crystal & space group & system & theory & theoretical band gap [eV] & experiment \\
\hline
Rh$_2$NiAl$_4$ & R$\bar{3}$m & ε$_{biax}$ = -1.5% in the (0001) plane & HSE & 0.00 & - \\
MnRu$_3$ & Pmmn & ε$_{biax}$ = +2.4% in the (001) plane & r²SCAN & 0.00 & - \\
La$_2$Te$_2$HF & P$\bar{6}$m2 & - & DD-r2SCANH & 2.53 & - \\
SnGe$_7$ & P$\bar{4}$m2 & - & GGA-PBEsol & 0.00 & SnGe7 (alloy, Fd-3m): band gap 0.49 eV (film, 4 K, photoluminescence peak) \\
MgSnCl$_6$ & P312 & - & HSE & 3.23 & - \\
C$_4$H$_5$F$_2$NO$_2$ & P2$_1$/c & - & rVV10 & 5.39 & - \\
BaZnSi & P6$_3$/mmc & biaxially strained by +2.4% in the (10$\bar{1}$0) plane, cell otherwise fixed & GGA-PBEsol & 0.00 & - \\
Pb6CdTe7 & I4/mmm & - & HSE & 0.91 & - \\
Ta$_2$CrAg & P4/mmm & - & AM05 & 0.00 & - \\
Mg6Te5Se & C2/m & -3.6% uniaxial strain along [010], other dimensions held & HSE & 0.97 & - \\
Sr$_3$NiSb$_2$O$_9$ & P$\bar{3}$m1 & - & HSE & 2.21 & - \\
Sn$_4$SeS$_3$ & Cm & Cm ordering, 50% unlike pairs & HSE & 0.69 & SnS0.75Se0.25 (alloy, orthorhombic, Pnma): smallest direct gap 1.2 eV (film, UV-Vis transmission) \\
PbSnS$_2$ & P2$_1$/m & - & GW (G0W0 from HSE06) & 1.20 & PbSnS2 (Pnma): optical gap 1.05 eV \\
Nb2SbO7F & Cmmm & +1.5% biaxial strain in the (001) plane & HSE & 2.94 & - \\
CS2 & Pbcn & at 2 GPa & HISS & 3.65 & - \\
BaCo$_6$As$_2$ & P4/mmm & - & GGA-PBEsol & 0.00 & - \\